DFT results

Q: What does r2SCAN meta-GGA give for hexagonal ordered Ba0.5Sr0.5Sn3 (P-6m2)?
A: The calculated energy band gap is 0.00 eV.

Task: estimate the HSE06 hybrid DFT result for tetragonal Sr2La2P3H (P4/mmm).
Answer: calculated energy band gap 0.00 eV

Task: estimate the HSE06 hybrid DFT result for tetragonal spinel lithium zinc niobate.
Answer: calculated energy band gap 4.59 eV

Q: What does r2SCAN meta-GGA give for orthorhombic thallium(I) fluoride (Pbcm)?
A: The calculated energy band gap is 3.39 eV.

Q: What does HSE06 hybrid DFT give for rhombohedral ordered SbI1.5Cl1.5 (R3)?
A: The calculated energy band gap is 3.31 eV.

Q: What does HSE06 hybrid DFT give for monoclinic BiHgO2Br (P21/m)?
A: The calculated energy band gap is 2.66 eV.

Task: estimate the r2SCAN meta-GGA result for rhombohedral potassium sodium copper phosphide (KNa2Cu3P2) (R-3m).
Answer: calculated energy band gap 0.73 eV

Task: estimate the HSE06 hybrid DFT result for monoclinic Ca4BiO(BO3)3 (Cm).
Answer: calculated energy band gap 4.21 eV

Q: What does HSE06 hybrid DFT give for YSbSiO6 (P312)?
A: The calculated energy band gap is 6.03 eV.

Task: estimate the HSE06 hybrid DFT result for K3NaBaSb2 (R3m).
Answer: calculated energy band gap 1.37 eV

Q: What does DD-r2SCANH give for tetragonal calcium titanium oxide (Ca2TiO4) (P42/ncm)?
A: The calculated energy band gap is 4.48 eV.

Task: estimate the HSE06 hybrid DFT result for ilmenite-type silver antimonate.
Answer: calculated energy band gap 1.79 eV
When AgSbO3 (R-3) is measured, the band gap is 2.5 eV (ilmenite, ceramic, 300 K, spectroscopic ellipsometry).

Task: estimate the HSE06 hybrid DFT result for orthorhombic Rb3PO2S2 (Pnma).
Answer: calculated energy band gap 4.66 eV

Q: What does r2SCAN+rVV10 give for monoclinic Cs2GeSbAs (C2/m)?
A: The calculated energy band gap is 0.80 eV.

Q: What does rev-vdW-DF2 give for trigonal lithium hexafluorohafnate (Li2HfF6) (P-31m)?
A: The calculated energy band gap is 7.51 eV.

Task: estimate the DD-r2SCANH with spin-orbit coupling result for rhombohedral titanium ruthenium antimonide (Ti2Ru3Sb2) (R3m).
Answer: calculated energy band gap 0.75 eV

Task: estimate the HSE06 hybrid DFT result for K2HfF6 (Fm-3m).
Answer: calculated energy band gap 9.03 eV

Task: estimate the HSE06 hybrid DFT result for trigonal PbGe4Se5 (P3m1).
Answer: calculated energy band gap 0.55 eV

Q: What does r2SCAN meta-GGA give for TiNb11CuSn3 (Pmm2)?
A: The calculated energy band gap is 0.00 eV.

Q: What does DFT (PBEsol) give for orthorhombic AgSeS (Pmn21)?
A: The calculated energy band gap is 0.00 eV.

Q: What does r2SCAN+rVV10 give for orthorhombic Ra3SiO (Pnma)?
A: The calculated energy band gap is 0.55 eV.

Q: What does r2SCAN+D4 give for trigonal Ge3Si2H2I2 (P-3m1)?
A: The calculated energy band gap is 1.37 eV.

Task: estimate the HSE06 hybrid DFT result for monoclinic Na11Si6As5Te22 (C2).
Answer: calculated energy band gap 1.71 eV

Q: What does r2SCAN meta-GGA give for tetragonal PtBe intermetallic (P4/mmm)?
A: The calculated energy band gap is 0.00 eV.